Simulation summary

In experiments on unstrained Sr2CuWO6 (I4/m), the volume is 12.32 Å³/atom (diffraction). PBEsol predicts that double perovskite strontium copper tungstate (biaxial ε∥ = -0.75%, (100) plane) has a cell volume per atom of 12.2 Å3/atom.
PBEsol predicts that ordered LiIn0.5Al0.5Se0.75S1.25 in P1 (biaxial ε∥ = -0.5%, (100) plane) has a cell volume per atom of 22.0 Å3/atom.
r2SCAN predicts that Mn7Pd9 in I4/mmm (at 3 GPa) (remark: not the ground state) has a cell volume per atom of 14.8 Å3/atom.
HSE06 predicts that Nb2Co2GaAs in I-42d has a cell volume per atom of 14.9 Å3/atom.
r2SCAN predicts that Nb5Mo3 in P4/mmm (uniaxial strain ε = -1.6% along [001]) has a cell volume per atom of 16.9 Å3/atom.
PET-OMat-S (machine-learned potential) predicts that ordered ZrTa1.5Nb0.5N in P4mm (biaxial ε∥ = -0.8%, (001) plane) has a cell volume per atom of 15.4 Å3/atom.
SCAN gives SrScS2 in R-3m a cell volume per atom of 21.8 Å3/atom.
PBEsol predicts that In6AlSb7 in R3m (-1% uniaxial strain along [0001]) has a cell volume per atom of 33.7 Å3/atom.
PBEsol predicts that Ba2Bi2S7 in Imma has a cell volume per atom of 27.9 Å3/atom.
r2SCAN gives stannite Ag2ZnSiSe4 a cell volume per atom of 24.1 Å3/atom.
AM05 predicts that AlTaNi2 in P4/mmm has a cell volume per atom of 12.7 Å3/atom.
As measured, HfRh (Pm-3m) has a volume of 16.80 Å³/atom (diffraction). PET-OMat-S (machine-learned potential) gives HfRh in P4/mmm a cell volume per atom of 17.4 Å3/atom.
PBEsol gives RbCuFeTe2 in I-4m2 (remark: not the ground state) a cell volume per atom of 25.9 Å3/atom.
When unstrained HfRu (Pm-3m) is measured, the volume is 16.77 Å³/atom (diffraction). PET-MAD-S 1.6 (machine-learned potential) gives CsCl-type HfRu (uniaxial strain ε = +3% along [111]) a cell volume per atom of 17.2 Å3/atom.
Experimentally, CoGa (Pm-3m) at ambient pressure has a volume of 11.98 Å³/atom (diffraction). HISS predicts that B2 CoGa (under an applied pressure of 10 GPa) has a cell volume per atom of 10.7 Å3/atom.
optPBE-vdW predicts that Ge3PO4F3 in R3 has a cell volume per atom of 16.3 Å3/atom.
r2SCAN gives Rb2K2CdP2 in R-3m a cell volume per atom of 38.3 Å3/atom.
r2SCAN predicts that Ga7PAs4Sb2 in R3m has a cell volume per atom of 24.1 Å3/atom.
r2SCAN gives InGa6Sb5As2 in R3m a cell volume per atom of 27.9 Å3/atom.
PBEsol predicts that Mg3Zn2S2Te3 in Imm2 has a cell volume per atom of 26.8 Å3/atom.
r2SCAN predicts that Ni4In3Sn3 in P3m1 has a cell volume per atom of 18.7 Å3/atom.
LDA+SOC gives CsUO3Br in P21/m (+3% uniaxial strain along [010]) a cell volume per atom of 22.3 Å3/atom.
PET-MAD-S 1.6 (machine-learned potential) predicts that ordered Mg0.25Cd0.25Zn0.25Hg0.25Te in Pmm2 (uniaxial strain ε = +1% along [010]) has a cell volume per atom of 33.2 Å3/atom.
BEEF-vdW gives Hg3Zn3S4Te2 in P3m1 a cell volume per atom of 27.0 Å3/atom.